Task: estimate the r²SCAN result for lanthanum yttrium sulfide (space group Pnma, #62).
Answer: volume per atom 25.4 A^3/atom

Task: estimate the r²SCAN result for Ga1 P1 Ru7 Si5 (space group P212121, #19).
Answer: volume per atom 13.2 A^3/atom

Q: What does r²SCAN give for lithium barium neptunium oxide (LiBa2NpO6) (space group Fm-3m, #225)?
A: The volume per atom is 14.7 A^3/atom.

Task: estimate the r²SCAN+rVV10 result for As10 P4 Sr3 (space group P21/c, #14).
Answer: volume per atom 25.4 A^3/atom

Task: estimate the r²SCAN result for Al5 C6 N4 Si5 (space group P3m1, #156).
Answer: volume per atom 10.5 A^3/atom

Task: estimate the r²SCAN result for D022 titanium trialuminide (space group I4/mmm, #139).
Answer: volume per atom 15.7 A^3/atom

Q: What does r²SCAN give for niobium ruthenium boride (NbRuB3) (space group Cmcm, #63)?
A: The volume per atom is 9.4 A^3/atom.

Task: estimate the r²SCAN+rVV10 result for Ba1 F1 Mn1 Sb1 (space group P4/nmm, #129).
Answer: volume per atom 24.2 A^3/atom

Task: estimate the PBEsol result for BiSbO3 (space group P21/c).
Answer: volume per atom 17.2 A^3/atom

Task: estimate the r²SCAN+rVV10 result for barium strontium niobium oxide (Ba3SrNb2O9) (space group P63/mmc, #194).
Answer: volume per atom 16.4 A^3/atom
In experiments on Ba3SrNb2O9 (P63/mmc), the volume is 16.33 Å³/atom (diffraction).

Task: estimate the r²SCAN result for LiPbSb (space group P42/mmc).
Answer: volume per atom 25.7 A^3/atom

Q: What does r²SCAN give for scandium rhodium germanide (Sc6Rh30Ge19) (space group P-6, #174) (no spin)?
A: The volume per atom is 15.3 A^3/atom.

Task: estimate the r²SCAN+rVV10 result for Ba2Ir intermetallic (space group Fm-3m, #225).
Answer: volume per atom 33.6 A^3/atom

Q: What does r²SCAN give for CaHg3 (space group Pm-3m)?
A: The volume per atom is 25.0 A^3/atom.

Task: estimate the r²SCAN+rVV10 result for cesium lanthanum chloride (Cs3LaCl6) (space group Fm-3m, #225).
Answer: volume per atom 42.5 A^3/atom

Task: estimate the r²SCAN result for SmH3 (space group I4/mmm).
Answer: volume per atom 9.4 A^3/atom